Simulation summary

At the rigid-ion Morse (force field) level, ilmenite-type MnSnO3 (R-3) (-1.5% biaxial strain in the (0001) plane) shows an energy relative to the unstrained cell of 5.325 meV/atom and a mean in-plane stress, positive in tension of -4.749 GPa.

At the r²SCAN level, rhombohedral Cu2Ag2Co (R3m, rhombohedral) shows a density of states within about 0.2 eV of the Fermi level of 0.447 states/eV per atom, a spin polarisation near the Fermi level of -39.47 % and a largest spin moment on one atom of 2.048 μB.

At the PBEsol level, orthorhombic ZrHf3 (Pmm2, orthorhombic) (+2.4% biaxial strain in the (010) plane, other dimensions held) (remark: without LO-TO splitting) shows a highest zone-center phonon frequency of 152 cm-1.

At the revPBE level, La2MnAlO6 (C2/m) (remark: doubtful: it includes the strain energy of another functional's geometry) shows a formation energy of -2.68 eV/atom.

According to PBEsol, trigonal Al2InP3 (P3m1, trigonal) has an elastic constant C33 of 152.4 GPa and an elastic constant C44 of 35.36 GPa.

According to GW (G0W0 from LDA), orthorhombic SnHfO4 (Cmmm, orthorhombic) has a computed band gap of 3.99 eV.

According to PBEsol, orthorhombic MnPt2Fe (Pmmm, orthorhombic) (-3% uniaxial strain along [010], other dimensions held) has a density of states within about 0.4 eV of the Fermi level of 0.684 states/eV per atom, a largest spin moment on one atom of 3.321 μB and a uniaxial stress, positive in tension of -10.60 GPa.

At the GFN1-xTB (tight binding) level, B2PN (P-4m2) (-0.8% biaxial strain in the (001) plane) shows a hole mass (harmonic mean over directions) of 0.396 m_e, an energy relative to the unstrained cell of 1.733 meV/atom and a mean in-plane stress, positive in tension of -3.976 GPa.

Experimentally, HgCl2 (Pnma) has an optical gap of 4.45 eV (300 K, optical absorption edge). According to HSE06@PBE, rhombohedral corrosive sublimate (R-3m, rhombohedral) has a computed smallest direct gap of 3.389 eV.

According to PET-MAD-S 1.6 (machine-learned potential), ZrTi3Si8 (Amm2) has a volume of 14.8 Å³/atom.

In the lab, CsGeI3 (R3m) shows a volume of 42.79 Å³/atom (293 K, diffraction). At the PET-MAD-S 1.6+D3(BJ) (machine-learned potential) level, CsGeI3 (R3m) shows a volume of 42.3 Å³/atom.

In experiments on PbI2 (P-3m1), the band gap is 2.34 eV (298 K). According to LDA, orthorhombic plumbous iodide (Cmce, orthorhombic) has a computed band gap of 2.06 eV.

According to PBE, trigonal Al2PdGe2 (P-3m1, trigonal) has a density of states within about 0.2 eV of the Fermi level of 0.325 states/eV per atom.

Experiment gives unstrained ThO2 (fluorite (cubic), Fm-3m) a band gap of 5.4 eV (single crystal, spectroscopic ellipsometry). At the PBEsol+D3(BJ)-ATM level, cubic thorium(IV) oxide (-2% biaxial strain in the (001) plane) shows a computed band gap of 4.40 eV.

According to r²SCAN, MnFe3P4O16 (Pm) has a net magnetic moment of 0.04 μB/atom.

According to r²SCAN+rVV10, tetragonal CuIr (P4/mmm, tetragonal) (on the lattice of AlCu) has a density of states within about 0.2 eV of the Fermi level of 0.855 states/eV per atom, a mean Fermi velocity of 4.687 10⁵ m/s, a spin polarisation near the Fermi level of -18.54 % and a largest spin moment on one atom of 0.770 μB.

At the PBEsol level, orthorhombic Ga2In4YLu (Pmm2, orthorhombic) (+3% biaxial strain in the (001) plane) shows a density of states within about 0.2 eV of the Fermi level of 0.422 states/eV per atom, an energy relative to the unstrained cell of 13.16 meV/atom and a mean in-plane stress, positive in tension of 3.280 GPa.

According to PBE, hexagonal MoZrNb2Ta2N6 (P-6, hexagonal) has a volume of 11.8 Å³/atom.

Measurements on Te (P3221) find a highest zone-centre phonon of 140 cm⁻¹ (trigonal, 300 K, Raman scattering). According to LDA, trigonal Te (P3221) (remark: without LO-TO splitting) has a highest zone-center phonon frequency of 124 cm-1.

According to PBEsol, monoclinic Sc2La3P5 (C2/m, monoclinic) (at 6 GPa) has a density of states within about 0.2 eV of the Fermi level of 0.165 states/eV per atom.

At the PBE level, cubic TaPb2FeO6 (Fm-3m, cubic) (-3% uniaxial strain along [001]) (remark: not the ground state) shows a net magnetic moment of 0.50 μB/atom.

At the PBE level, rhombohedral InScN2 (R-3m, rhombohedral) (remark: without LO-TO splitting) shows a highest zone-center phonon frequency of 565 cm-1.

At the r²SCAN+rVV10 level, orthorhombic AlGaPSb (Pmm2, orthorhombic) shows a transverse speed of sound in a polycrystal of 3.103 km/s and an elastic Debye temperature of 354.3 K.

At the PET-OMAD-S (machine-learned potential) level, BeGeCTe (I212121) (-2.4% uniaxial strain along [100]) shows a volume of 16.5 Å³/atom.

Experimentally, SrSnO3 (Pnma) has a volume of 13.13 Å³/atom (diffraction). According to PBEsol, cubic strontium tin oxide (Pm-3m, cubic) has a volume of 13.4 Å³/atom.

At the vdW-DF2 level, monoclinic Zn5Mg3O8 (Pm, monoclinic) shows an energy relative to the C2 order of 1.185 meV/atom.

According to PBE+U, rhombohedral Fe2SrAs2O8 (R-3, rhombohedral) has a lattice constant a of 5.071 Å and a lattice constant c of 22.98 Å.

At the r²SCAN level, orthorhombic RuOsB4 (Pmm2, orthorhombic) (-1% biaxial strain in the (001) plane) shows a density of states within about 0.2 eV of the Fermi level of 0.190 states/eV per atom, an energy relative to the unstrained cell of 3.971 meV/atom and a mean in-plane stress, positive in tension of -7.101 GPa.

According to r²SCAN+D3(BJ), monoclinic MoWS2Se2 (Pm, monoclinic) (+3% biaxial strain in the (001) plane) has a lattice constant a of 5.776 Å, a lattice constant b of 3.334 Å, a lattice constant c of 6.519 Å, a density of 6.948 g/cm³, a mean distance to the nearest neighbour of 2.465 Å and a shortest distance from W to its first shell of neighbours of 2.420 Å.

According to PBEsol, trigonal Ru2CrTiN4 (P3m1, trigonal) (at 2.5 GPa) has a density of states within about 0.2 eV of the Fermi level of 0.648 states/eV per atom.

Measurements on GeBi2Te4 (R-3m) find a = 4.322 Å (trigonal) and a density of 7.512 g/cm³ (trigonal, X-ray density). At the rVV10 level, GeBi2Te4 (R-3m) shows a lattice constant a of 4.431 Å, a lattice constant c of 41.89 Å, a density of 6.999 g/cm³ and a mean distance to the nearest neighbour of 3.091 Å.

When Pb2Au (I4/mcm) is measured, a = 7.325, c = 5.655 Å (CuAl2 type). According to r²SCAN, anyuiite (Pb2Au) has a density of 12.89 g/cm³, a mean distance to the nearest neighbour of 3.046 Å, a lattice constant a of 7.404 Å, a lattice constant c of 5.746 Å and a mean distance from the Au site to its 10 nearest neighbours of 3.081 Å.